Computed values

hybrid DFT (HSE06) run on CuAgIn2Sn2Se8 in Imm2 finished: calculated band-gap energy = 0.7 eV
r2SCAN+D3(BJ)-ATM run on Li3NbO4 in Pmn21 finished: calculated band-gap energy = 5.7 eV
MS-PBEl run on Pb₂ZnReO₆ in #87 finished: calculated band-gap energy = 0.0 eV
DFT (LDA) run on Y₂ScIn₃Se₆ in #12 finished: calculated band-gap energy = 0.5 eV
HSEsol run on AlNbO₄ in #15, (010) slab, 10.1 Å thick film finished: calculated band-gap energy = 4.4 eV
DFT (r2SCAN) run on Sr₂MnO₃F in #129, (100) slab, 7.6 Å thick film (remark: not the ground state) finished: calculated band-gap energy = 0.5 eV
DFT (LDA) run on ordered SnS₀.₅Se₁.₅ in #10, two-dimensional crystal, 2L finished: calculated band-gap energy = 0.7 eV
DFT (PBEsol) run on TiRu5Al4 in P4/mmm, (110) surface, 6.4 Å film finished: calculated band-gap energy = 0.0 eV
HSEsol run on Mg2BrI3 in Pm, sheet, 2 layers finished: calculated band-gap energy = 4.5 eV
r2SCAN+D3(BJ)-ATM run on Ca2Mg5Y in I4/mmm finished: calculated band-gap energy = 0.0 eV
hybrid DFT (HSE06) run on rock-salt CeO, (110) slab, 12.2 Å thick film finished: calculated band-gap energy = 0.0 eV
DFT (r2SCAN) run on ScNiC₂ in #129, (100) slab, 10.0 Å thick film finished: calculated band-gap energy = 0.0 eV
hybrid DFT (HSE06) run on BaZnTiSe₄, (100) thin film, thickness ≈ 12 Å, indices referred to the ordered cell, Te substituted for the outermost Se finished: calculated band-gap energy = 2.3 eV
hybrid DFT (HSE06) run on MAX-phase Mo₂GaC, (10-10) slab, 10.5 Å thick film finished: calculated band-gap energy = 0.0 eV; vs measured: bulk Mo2GaC (P63/mmc): band gap = 0 eV (a metal, no gap)
DFT (PBEsol) run on MgTi₅ in #187, (11-20) slab, 7.3 Å thick film finished: calculated band-gap energy = 0.0 eV
r2SCAN-L run on Mo3VSe5Te3 in Pm finished: calculated band-gap energy = 0.0 eV
hybrid DFT (HSE06) run on CrAl₁₂ in #204, (001) slab, 11.2 Å thick film finished: calculated band-gap energy = 0.0 eV
DFT (LDA) run on Pd₇AlGe₂ in #139 finished: calculated band-gap energy = 0.0 eV
DFT (PBEsol) run on Ti₃GaN in #127, (100) slab, 11.3 Å thick film finished: calculated band-gap energy = 0.0 eV
DFT (r2SCAN) run on Ca₂Ni₂Ge in #15 finished: calculated band-gap energy = 0.0 eV
DFT (r2SCAN) run on Ta2NiGe in P21/m, (010) surface, 5.4 Å film (remark: doubtful: the gap is so narrow that the bands may be crossed or inverted) finished: calculated band-gap energy = 0.0 eV
hybrid DFT (HSE06) run on ordered WSe₀.₅Te₁.₅ in #8, two-dimensional crystal, 4L finished: calculated band-gap energy = 0.8 eV
DFT (PBEsol) run on LiFeN in #31 finished: calculated band-gap energy = 0.0 eV
rVV10 run on CaSb₂F₁₂ in #2, two-dimensional crystal, 2L finished: calculated band-gap energy = 4.5 eV
hybrid DFT (HSE06) run on ordered Sc₀.₅Ga₀.₅N in #8, (010) slab, 8.4 Å thick film finished: calculated band-gap energy = 2.7 eV
DFT (PBEsol) run on RhPt₈ in #139 finished: calculated band-gap energy = 0.0 eV
DFT (LDA) run on IrRhZnSn in #216, (110) slab, 6.6 Å thick film finished: calculated band-gap energy = 0.0 eV
DFT (r2SCAN) run on Y₃Rh₂Au₃ in #189 finished: calculated band-gap energy = 0.0 eV
HISS+SOC run on BaTiF₆ in #166, (11-20) slab, 7.4 Å thick film finished: calculated band-gap energy = 8.1 eV
DFT (r2SCAN) run on LaRu₂Ge₂ in #139, (100) slab, 8.5 Å thick film finished: calculated band-gap energy = 0.0 eV
DFT (PBEsol) run on Zr₃IrRh₂Zn₃ in #189 finished: calculated band-gap energy = 0.0 eV
HISS run on ZrSnS4 in C2/m finished: calculated band-gap energy = 2.2 eV